| crystal | symmetry | system | observed | functional | remark | result |
|---|---|---|---|---|---|---|
| Nb8CN7 | C2/m, #12 | - | - | PBEsol | - | density of states within about 0.4 eV of the Fermi energy 0.271 states/eV per atom |
| Mn2FePt9 | P4/mmm, #123 | - | - | PBE | - | density of states within about 0.4 eV of the Fermi energy 0.796 states/eV per atom; spin polarization around the Fermi energy 4.26 %; maximum local spin moment 3.832 μB |
| GeSiCSn | P3m1, #156 | - | - | rev-vdW-DF2 | - | density of states within about 0.4 eV of the Fermi energy 0.294 states/eV per atom |
| W4S3Te5 | Pm | +2% uniaxial strain along [010] | - | rev-vdW-DF2 | - | density of states within about 0.4 eV of the Fermi energy 0.282 states/eV per atom; strain energy Es 4.044 meV atom⁻¹; uniaxial stress (tension positive) 2.609 GPa |
| HfZrTi2Si2Ge2 | Pm, #6 | -2% (100) biaxial strain | - | PBE | - | density of states within about 0.4 eV of the Fermi energy 0.396 states/eV per atom; strain energy Es 10.68 meV atom⁻¹; direction-averaged in-plane stress σip (positive for tension) -5.061 GPa |
| Ti4W3IrSi8 | Pm, #6 | under uniaxial strain of +2% in the [010] direction | - | r2SCAN | - | density of states within about 0.4 eV of the Fermi energy 0.567 states/eV per atom; strain energy Es 1.910 meV atom⁻¹; uniaxial stress (tension positive) 2.135 GPa |
| Fe5NiO8 | R-3m, #166 | +1% (0001) biaxial strain | - | PBE | not the ground state; doubtful | density of states within about 0.4 eV of the Fermi energy 1.038 states/eV per atom |
| Sn2Cu5Te7 | C2 | -3% uniaxial strain along [001] | - | LDA | - | density of states within about 0.4 eV of the Fermi energy 0.272 states/eV per atom |
| Ta5P6 | P63/mcm, #193 | - | - | PBE | - | density of states within about 0.4 eV of the Fermi energy 0.394 states/eV per atom |
| ZrNbN2 | Pmmn | - | - | PBEsol | - | density of states within about 0.4 eV of the Fermi energy 0.346 states/eV per atom; energy difference ΔE with respect to the Pmma ordered configuration -35.72 meV atom⁻¹ |
| antiperovskite Fe3GaN | Pm-3m, #221 | ferromagnetic | - | revPBE | doubtful: the average over energy may be far from the value at the Fermi level itself, and can even change the other way | density of states within about 0.4 eV of the Fermi energy 0.836 states/eV per atom |
| NbSiC2 | P3m1, #156 | - | - | LDA | - | density of states within about 0.4 eV of the Fermi energy 0.246 states/eV per atom |
| Ti3C2Si MAX phase | - | (0001) biaxial strain, ε∥ = +2.4%, ε⊥ = 0 | - | LDA | - | density of states within about 0.4 eV of the Fermi energy 0.304 states/eV per atom; strain energy Es 20.03 meV atom⁻¹; direction-averaged in-plane stress σip (positive for tension) 11.12 GPa |
| RhPt3O8 | P2/m, #10 | - | - | vdW-DF2 | doubtful | density of states within about 0.4 eV of the Fermi energy 0.376 states/eV per atom; spin polarization around the Fermi energy -23.12 % |
| Sc3P2 | P4/m, #83 | -1% (001) biaxial strain | - | LDA | - | density of states within about 0.4 eV of the Fermi energy 0.851 states/eV per atom |
| dicopper tin trisulfide | Cm, #8 | ordered, space group Cm | - | r2SCAN | - | density of states within about 0.4 eV of the Fermi energy 0.323 states/eV per atom; energy difference ΔE with respect to the Cc ordered configuration 71.38 meV atom⁻¹ |
| brunogeierite (GeFe2O4) | - | under uniaxial strain of +0.8% in the [111] direction | GeFe2O4 (Fd-3m): ordered moment = 3 μB (for Fe, give or take 0.1, in a non-coplanar order with six propagation vectors, by neutron diffraction, on a single crystal) | PBE | - | density of states within about 0.4 eV of the Fermi energy 0.488 states/eV per atom; spin polarization around the Fermi energy -98.91 %; maximum local spin moment 3.591 μB; strain energy Es 0.219 meV atom⁻¹; uniaxial stress (tension positive) 0.910 GPa |
| W2MoVS8 | Pmm2, #25 | +0.75% (010) biaxial strain | - | LDA | - | density of states within about 0.4 eV of the Fermi energy 0.235 states/eV per atom; strain energy Es 1.784 meV atom⁻¹; direction-averaged in-plane stress σip (positive for tension) 2.244 GPa |
| Zr2SSe2Te | P3m1 | -1% uniaxial strain along [1-100] | - | r2SCAN+rVV10 | - | density of states within about 0.4 eV of the Fermi energy 0.355 states/eV per atom |
| V2Mo2SSe7 | P3m1, #156 | at the lattice parameters of Nb2Mo2SSe7 | - | PBE | - | density of states within about 0.4 eV of the Fermi energy 0.272 states/eV per atom; spin polarization around the Fermi energy -21.48 %; maximum local spin moment 0.908 μB |
| V2S3Se | P-6m2 | +3% biaxial strain in the (0001) plane, other dimensions held | - | r2SCAN+rVV10 | - | density of states within about 0.4 eV of the Fermi energy 0.269 states/eV per atom; spin polarization around the Fermi energy -1.05 %; maximum local spin moment 1.074 μB |
| In3GaN2As2 | P-4m2, #115 | -1% (100) biaxial strain | - | PBE+D3 | - | density of states within about 0.4 eV of the Fermi energy 0.162 states/eV per atom |
| InGaSeTe | Cm, #8 | -1.5% (100) biaxial strain | - | MS2 | - | density of states within about 0.4 eV of the Fermi energy 0.394 states/eV per atom |
| scandium dodecaboride | Fm-3m, #225 | -2.25% (110) biaxial strain | - | PBEsol | - | density of states within about 0.4 eV of the Fermi energy 0.077 states/eV per atom; strain energy Es 15.49 meV atom⁻¹; direction-averaged in-plane stress σip (positive for tension) -13.67 GPa |